crystal  space group  system  method  volume [Å³/atom]  lab value
trigonal Te  P3121  -  r2SCAN+rVV10  34.2  volume = 33.94 Å³/atom (diffraction)
In8Mo12O47(CO)  P1  without spin polarization  r²SCAN  18.1  -
Ba16Zr3Ti12WO48  R3m  -  r²SCAN  13.3  -
Y3SbTe2  Immm  -  r2SCAN+rVV10  29.2  -
Na2ZnRhO4  P2/c  -  HSE  10.8  -
NdMg4Ga2  Cmmm  -  r²SCAN  22.2  -
Ca4CdO5  I4/m  -  r²SCAN  13.6  -
Pb7BeSn24Te32  R3m  -  HSEsol  31.6  -
Sb2AsSe2  C2/m  -  r2SCAN+rVV10  26.6  -
chalcopyrite CuGaTe2  I-42d  -  HSE06+D3  26.2  -
Ca2Pt3O8  R-3m  -  r2SCAN+rVV10  13.1  volume = 13.13 Å³/atom (diffraction)
La8InBi5  I-4  -  r²SCAN  34.8  -
CaAl(HAsO4)(AsO4)·2H2O  P21  -  r2SCAN+rVV10  11.5  -
Mg8Mn3O11  R-3m  -  r2SCAN+U  9.8  -
Mg2Al2Se4S  P-3m1  -  r2SCAN+rVV10  22.4  -
TiIrSn  F-43m  -  r²SCAN  19.6  -
MnCo3Ga2  P4/nmm  -  r²SCAN  11.6  -
Hf3Ni4As4  Immm  -  r2SCAN+rVV10  14.8  -
Zn3SeS2  Cc  -  HSE  21.0  -
Sr3Ga8Sn(SeO3)16  P1  -  HSE  14.0  -
Sc2PtSi3  Amm2  -  r²SCAN  17.1  -
Rb3TlAu6Se5  P-62c  -  r2SCAN+rVV10  29.2  -
La3Au4Al4  Immm  -  r²SCAN  21.8  -
Ag3BiTe3  R-3  -  r2SCAN+rVV10  27.9  -